RuFeZn2 in P4/mmm, at p = 6 GPa / DFT-PBEsol / calculated band gap 0.0 eV
CuPS2 in Pnma / optB88-vdW / calculated band gap 0.3 eV
TaMoSSe3 in P3m1, +2% equibiaxial strain in (0001), other strain components zero / PBE+D3(BJ) / calculated band gap 0.0 eV
cubic lead titanate in Pm-3m, starting from the Pm-3m structure / DFT-PBE / calculated band gap 1.6 eV
Cu in Fm-3m, +3% biaxial strain in the (110) plane, other dimensions held / DFT-PBEsol / calculated band gap 0.0 eV; vs lab value: unstrained Cu (Fm-3m): band gap 0 eV (a metal, no gap)
ordered Na3.5Li0.5B2O5 in P1, (001) biaxial strain, ε = +1% / DFT-PBE / calculated band gap 3.6 eV
CaTiO2Cl2 in Pmm2 / GW (G₀W₀@PBE) / calculated band gap 4.3 eV
GeSb2S4, nanosheet / DFT (LDA) (remark: doubtful: the gap is so narrow that the bands may be crossed or inverted) / calculated band gap 0.0 eV
NbAs (niobium arsenide) in I41md, +1.2% uniaxial deformation along [001] / DFT-PBEsol / calculated band gap 0.0 eV; vs lab value: unstrained NbAs (I41md): band gap 0 eV (a metal, no gap)
Al3P2As in P3m1, at the lattice parameters of Ga3P2As / GW (G₀W₀@LDA) / calculated band gap 1.8 eV
AlBP2 in P-6m2 / r²SCAN+D3(BJ) (remark: doubtful: it relaxed to a cell whose proportions differ from the given one's by over 8%) / calculated band gap 0.5 eV
Y4Pd4AlBi in P4/m, -3% uniaxial deformation along [100] / PW91 / calculated band gap 0.0 eV
NaMnO2 in P-1, -3% biaxial strain in the (001) plane, other dimensions held / DFT-PBE / calculated band gap 1.4 eV
Na4TiP2O9 in Cmme, +2% uniaxial deformation along [001] / HSEsol / calculated band gap 4.5 eV
BiI (bismuth monoiodide) in F-43m / DFT-HSE06 / calculated band gap 0.0 eV; vs lab value: BiI (C2/m): band gap 0.09 eV (ARPES)
ScCu2GaO4 in P-3m1 / GW (G₀W₀@PBE) / calculated band gap 2.2 eV